Compound, Space group, Case, Method, Remark, Result, measured
ZnCl2, R-3m, -, rVV10, -, "calculated direct gap E_g,dir 3.869 eV", -
SnGe2SiO8, C2, -3% (100) biaxial strain, SevenNet-0 (machine-learned potential), -, volume 15.7 Å3/atom, -
C16 CuAl2, -, -, PBEsol, -, calculated energy gap 0.00 eV, "band gap = 0 eV (CuAl2 type, a metal, no gap)"
Mo4SSe7, P3m1, -2% (0001) biaxial strain, r2SCAN+D3(BJ), -, electron effective mass 0.57 m_e, -
SiC, Amm2, +1% biaxial strain in the (001) plane, Tersoff (force field), -, volume 10.9 Å3/atom, unstrained SiC (R3m): volume = 10.35 Å³/atom (diffraction)
AlGa2GdO6, Cm, -, SevenNet-l3i5 (machine-learned potential), -, bulk modulus K 125 GPa, -
Mo3NbTaW, Cmm2, -, revPBE, -, average DOS within approximately ±0.2 eV of the Fermi level 0.507 states/eV per atom, -
ReMoTe4, P-6m2, -, PBE+D3(BJ), -, lattice parameter a 3.538 Å; lattice parameter c 13.41 Å; ρ_calc 9.057 g/cc; average distance from each atom to its closest neighbor 2.706 Å, -
Ba2ZrTiO6, Pmm2, "-3% biaxial strain in the (001) plane, other dimensions held", PBE, doubtful, hole effective mass (harmonic mean over directions) 1.213 m_e, -
MgSnN2, R3m, at 7.5 GPa, WC, -, volume 13.4 Å3/atom, -
HfO2, C2/m, -1.6% biaxial strain in the (100) plane, vdW-DF2, doubtful, electron effective mass 2.27 m_e, -
lithium gallium disulfide, P21, +2.4% [100] uniaxial strain, PBEsol, -, longest center-to-vertex distance in the Ga coordination polyhedron 2.400 Å; average lateral strain -0.751 %, -